We ran DFT (PBE) on a TiTa(010) slab in Cmmm, no. 65 (18.6 Å thick layer) and found that its density of states within about 0.2 eV of the Fermi level is 1.794 states/eV per atom. When a Pb<sub>2</sub>TeS(110) slab in P4/mmm, no. 123 (9.4 Å thick layer) is calculated with rev-vdW-DF2 (remark: doubtful: it includes the strain energy of another functional's geometry), the surface energy is 0.3 J/m². When the (11-20) surface of KCaCO3F in P-6m2 (7.7 Å film) is calculated with SevenNet-0 (machine-learned potential), the surface energy is 0.5 J/m². When In<sub>4</sub>Ga<sub>2</sub>PAs<sub>5</sub> in Cm, no. 8 is calculated with SCAN (remark: doubtful: it includes the strain energy of another functional's geometry), the formation energy is -0.3 eV per atom. We ran r2SCAN meta-GGA on a neutral Se vacancy (site 1 of 2) in Hg6SSe2Te3 in P3m1 (36-atom cell, from the pure elements) and found that its formation energy is 1.5 eV. We ran DFT (PBE) on Au substituting for Ni in cubic perovskite KNiF3 in Pm-3m (1 in 6) and found that its lattice constant a is 4.122 Å, its mean distance from the doped site to its 6 nearest neighbours is 2.293 Å and its change in volume per atom is 4.885 %. When the (11-20) surface of Sn2GeSi in P3m1 (6.4 Å film, hydrogen-capped) is calculated with DFT-LDA, the electron affinity is 3.5 eV. When a NiSi(010) slab in Pmmn, no. 59 (16.3 Å thick layer) is calculated with DFT-LDA, the work function is 5.0 eV. Experiment gives NiSi (Pnma) a work function of 4.82 eV. We ran DFT (PBE) on v<sub>O</sub><sup>0</sup> in Bi<sub>2</sub>O<sub>2</sub>Se in I4/mmm, no. 139 (25-atom supercell, referenced to the pure elements) and found that its formation energy is 3.1 eV. We ran WC on Li<sub>2</sub>TaNbO<sub>6</sub> in R3, no. 146 (remark: doubtful: it includes the strain energy of another functional's geometry) and found that its formation energy is -2.8 eV per atom. When Mg<sub>2</sub>Zn<sub>5</sub>CdO<sub>8</sub> in P1, no. 1 is calculated with r2SCAN meta-GGA, the hole mass (harmonic mean over directions) is 0.805 m_e and the energy of mixing from MgZn3O4 and MgCd3O4 in the Cmc21 structure is 13.12 meV/atom. When a 2D form of PdTa<sub>2</sub>Te<sub>2</sub>SSe<sub>3</sub> is calculated with MACE-MPA-0 (machine-learned potential), the formation energy is -0.6 eV per atom. When a CoPtGeSi(100) slab in Pmn2<sub>1</sub>, no. 31 (7.0 Å thick layer) is calculated with PW91 (remark: doubtful: it includes the strain energy of another functional's geometry), the surface energy is 1.8 J/m². We ran PBE+D3(BJ) on a 2D form of MoSeTe in P2<sub>1</sub>/m, no. 11 (1 ML) and found that its formation energy is -0.3 eV per atom. We ran DFT-LDA on Ge<sub>Pb</sub><sup>0</sup> (site 2 of 3) in Pb<sub>3</sub>GeSi<sub>3</sub>C<sub>5</sub> in P3m1, no. 156 (36-site supercell) and found that its calculated gap between filled and empty levels is 0.000 eV. We ran DFT (PBE) on Y substituting for Zr in HfZrO4 in Cmmm (1 in 4) (remark: doubtful: it includes the strain energy of another functional's geometry) and found that its substitution energy is 2.2 eV. When cubic perovskite KZnF3 in Pm-3m is calculated with DFT (PBE), the static dielectric constant is 10. In the lab, it shows a static permittivity of 8.6 (single crystal, infrared reflectivity at room temperature). We ran rVV10 on a 2D form of Ge<sub>2</sub>SSe in Pmc2<sub>1</sub>, no. 26 (thickness of 3 layers) and found that its mean distance to the nearest neighbour is 2.514 Å, its height between the outermost atoms is 13.64 Å and its mean spacing of the layers is 5.504 Å. When Co<sub>3</sub>Au in Pm-3m, no. 221 is calculated with DFT-LDA, the magnetic moment is 1.2 μB per atom. When NiCuAl<sub>3</sub> in P3m1, no. 156 is calculated with DFT (PBE), the lattice constant a is 4.102 Å and the lattice constant c is 14.81 Å. When Li<sub>i</sub><sup>0</sup> in Al<sub>3</sub>InP<sub>4</sub> in P-43m, no. 215 (32-atom supercell, referenced to the pure elements) is calculated with MACE-MPA-0 (machine-learned potential), the formation energy is 0.0 eV. We ran DFT (PBEsol) on a neutral O interstitial in GeSiO4 in C2221 (24-atom cell) and found that its calculated widest gap near the Fermi level is 3.499 eV and its calculated gap between filled and empty levels is 3.499 eV. We ran revTPSS on a 2D form of W<sub>2</sub>MoTe<sub>4</sub>Se<sub>2</sub> and found that its electron affinity is 3.6 eV. When Cd<sub>In</sub> in InB<sub>3</sub>P<sub>2</sub>Sb<sub>2</sub> in R3m, no. 160 (substitution level 1/4) is calculated with DFT (PBE), the lattice constant a is 3.684 Å, the lattice constant c is 37.39 Å, the mean distance from the doped site to its 3 nearest neighbours is 2.479 Å and the change in volume per atom is -0.873 %.